Calculated properties

cubic ScN, (001) slab, 20.3 Å film / GGA-PBEsol / E_vac − EF 3.66 eV
Ga3P2As (space group Imm2), (010) surface, 11.7 Å film / GGA-PBEsol / electron affinity 4.26 eV
In3Al3AsSb5 (space group #6), neutral In on the Sb site (site 2 of 5), 24-atom cell / GGA-PBEsol / computed energy separation between the highest filled and lowest empty states 0.000 eV
W2MoReS8 (space group #25), Nb replacing W (site 1 of 2), 1 in 4 / LDA / mean density of states in a window of roughly ±0.4 eV centred on EF 0.133 states/eV per atom
Mo3InTe3 (space group #176), (0001) slab, 9.1 Å film / GGA-PBEsol / electron affinity 4.40 eV
Ag3W (space group Fm-3m) / GGA-PBE (remark: doubtful: it includes the strain energy of another functional's geometry) / enthalpy of mixing ΔH_mix with respect to pure Im-3m tungsten and Im-3m silver 831.9 meV/atom
Li4Pt3Pd3B2 (space group P21), neutral Li-on-Pt antisite (site 1 of 3), 24-atom cell, from the pure elements / LDA (remark: doubtful: it includes the strain energy of another functional's geometry) / E_form 0.29 eV
InGaSSe, neutral Se vacancy in a sheet, 36-atom cell, from the pure elements / r²SCAN / E_form 3.27 eV
HfTiO4 (space group Pmc21) / MACE-MPA-0+D3(BJ) (machine-learned potential) / formation energy from the elements -3.34 eV per atom [experimental value: HfTiO4 (orthorhombic alpha-PbO2 type, disordered, Pbcn): formation enthalpy -2034 kJ/mol (powder, 298 K, oxide-melt solution calorimetry with tabulated oxide enthalpies)]
CaCuP (space group #194), Au replacing Cu, 1 in 8 / r²SCAN / cell parameter a 4.043 angstrom / cell length c 7.906 angstrom / average distance from the dopant site to its 3 nearest neighbors 2.445 angstrom / change in average atomic volume 1.816 %
GaAl4P5 (space group R3m), (11-20) surface, 5.8 Å film / r²SCAN / electron affinity 5.14 eV
LiCaP (space group P31m), neutral P vacancy (next to 3 Ca and 6 Li), 27-atom cell / r²SCAN / total magnetization of the cell 1 Bohr magnetons / largest on-site spin moment 0.036 Bohr magnetons